Computed values

CsCl-type titanium monoaluminide / PBEsol (remark: without LO-TO splitting) / ω_max(Γ): 323 1/cm
cubic YRh₃C (Pm3̄m, No. 221), +3% [111] uniaxial strain, lateral dimensions fixed / PET-OMAD-S (machine-learned potential) (remark: without LO-TO splitting) / ω_max(Γ): 326 1/cm
GeCl2, sheet / PBEsol (remark: without LO-TO splitting) / ω_max(Γ): 262 1/cm
wurtzite aluminium antimonide (P6₃mc, No. 186) / RPBE+D3 (remark: without LO-TO splitting) / ω_max(Γ): 321 1/cm [experimental value: AlSb (F-43m): highest zone-centre phonon = 319 cm⁻¹ (infrared reststrahlen reflectivity)]
wurtzite MgO (P63mc), on the lattice of ZnO / PBEsol (remark: without LO-TO splitting) / ω_max(Γ): 533 1/cm [experimental value: unstrained MgO (rocksalt, Fm-3m): highest zone-centre phonon = 396.5 cm⁻¹ (single crystal, 295 K, infrared reflectance)]
Pb2SSe (R3m) / PBE (remark: without LO-TO splitting) / ω_max(Γ): 214 1/cm
tetragonal BaPbTiO₄ (I4mm, No. 107) / PBEsol (remark: without LO-TO splitting) / ω_max(Γ): 521 1/cm
cubic TiAgCu₂ (Fm3̄m, No. 225) / EAM (force field) (remark: without LO-TO splitting) / ω_max(Γ): 237 1/cm